DFT results

crystal  space group  system  functional  remark  result  lab value
ordered Cd₀.₅Hg₀.₅S₀.₅Se₀.₅  #156  -2.4% biaxial strain in the (0001) plane  AM05  -  strain energy per atom 9.067 meV per atom; mean in-plane stress (negative in compression) -2.154 GPa  -
BeCuGaSe₃  #9  -  r2SCAN  -  E_f -0.67 eV atom⁻¹  -
ScMnSi  #129  -  HSE06  doubtful: it includes the strain energy of another functional's geometry  E_f -0.42 eV atom⁻¹  -
nickel germanide  #194  -  r2SCAN  -  reflectance at 589 nm 54.89 %; real refractive index (589 nm) 2.677; absorption index k at 589 nm 3.196; real refractive index (193 nm) 1.378; absorption index k at 193 nm 2.158  -
ordered ScCuGe₀.₅Si₀.₅Sb  #115  -  r2SCAN  -  stiffness matrix element C33 88.31 GPa; stiffness matrix element C44 49.09 GPa; polycrystalline Poisson's ratio ν (Hill average) 0.289; polycrystalline longitudinal elastic wave velocity v_l 4.675 km s⁻¹; isotropic aggregate V_S 2.546 km s⁻¹; Θ_D (elastic) 320.1 K  -
Sc2PBi  P63/mmc  -  optB88-vdW  -  density of states N(E) averaged over approximately E_F ± 0.2 eV 0.618 states/eV per atom  -
Al₂SeSCl₂  #6  -2.4% uniaxial strain along [010]  TASK  doubtful  effective mass of electrons 0.48 m₀  -
Fr8ZrSnTe8  Amm2  -  HSE06  -  calculated bandgap energy 2.18 eV  -
Y₂Zr₂Se₇  #12  -  MACE-MPA-0 (machine-learned potential)  without LO-TO splitting  ω_max(Γ) 230 cm-1  -
Ir₂NiCuAl₂  #99  -  HSE06  -  calculated bandgap energy 0.00 eV  -
Sn₂ZnBi₂  #139  -  PBEsol  -  density of states N(E) averaged over approximately E_F ± 0.2 eV 0.505 states/eV per atom  -
FePt₂Zn  #123  -  PBEsol  -  bulk modulus B_0 217 GPa  -
MnIrO₄  #10  +1% biaxial strain in the (100) plane  r2SCAN+rVV10  doubtful  magnetization M 0.33 μB/atom  -
Pd₆SbTe₂  #107  -0.5% biaxial strain in the (001) plane  MS-PBEl  -  density of states N(E) averaged over approximately E_F ± 0.2 eV 0.537 states/eV per atom  -
CoNi₂Hg  #123  on the lattice of CoNi2Zn  PBEsol  -  stiffness matrix element C12 239.3 GPa; stiffness matrix element C13 314.2 GPa; stiffness matrix element C33 402.9 GPa; stiffness matrix element C44 139.1 GPa; highest spin magnetic moment among all atomic sites 1.581 μB; polycrystalline Poisson's ratio ν (Hill average) 0.363  -
Sr₂PtAuAl₁₂  #139  -  r2SCAN  -  bulk modulus B_0 79 GPa  -
NpAlGa  #156  -  HSE06  -  magnetization M 1.36 μB/atom  -
Ti₆NbWFe₄  #139  -  mBEEF  doubtful: it includes the strain energy of another functional's geometry  E_f -0.22 eV atom⁻¹  -
WNb₄  #12  -  r2SCAN  -  volumetric mass density 10.56 g/cc; mean distance to the closest neighbouring atom 2.795 Å; lattice constant a 13.47 Å; b-axis lattice constant 4.638 Å; c lattice constant 2.821 Å; angle β between the conventional lattice vectors a and c 97.75 deg  -
CaAg6Ge2  P4/mmm  +2% biaxial strain in the (001) plane  r2SCAN  -  density of states N(E) averaged over approximately E_F ± 0.2 eV 0.256 states/eV per atom; strain energy per atom 3.978 meV per atom; mean in-plane stress (negative in compression) 1.571 GPa  -
L12 TaIr₃  #221  -  optB88-vdW  -  volume per atom 15.2 Å³ per atom  volume 14.67 Å³/atom (diffraction)
Sc4InSnC2  P-6m2  on the lattice of Ti4InSnC2  PBEsol  -  stiffness matrix element C33 372.1 GPa; stiffness matrix element C44 96.60 GPa; polycrystalline Poisson's ratio ν (Hill average) 0.318; polycrystalline longitudinal elastic wave velocity v_l 7.199 km s⁻¹; isotropic aggregate V_S 3.718 km s⁻¹; Θ_D (elastic) 506.9 K  -
ordered In₁.₂₅Al₀.₇₅NAs  #160  on the lattice of Ga5Al3N4As4  MS-B86bl  -  density of states N(E) averaged over approximately E_F ± 0.4 eV 0.085 states/eV per atom  -
Ni₂Pt  #164  -  LDA  -  density of states N(E) averaged over approximately E_F ± 0.2 eV 1.645 states/eV per atom; Fermi velocity averaged over the Fermi surface 2.725 10⁵ m/s; DOS spin polarization near E_F -72.00 %; highest spin magnetic moment among all atomic sites 0.722 μB  -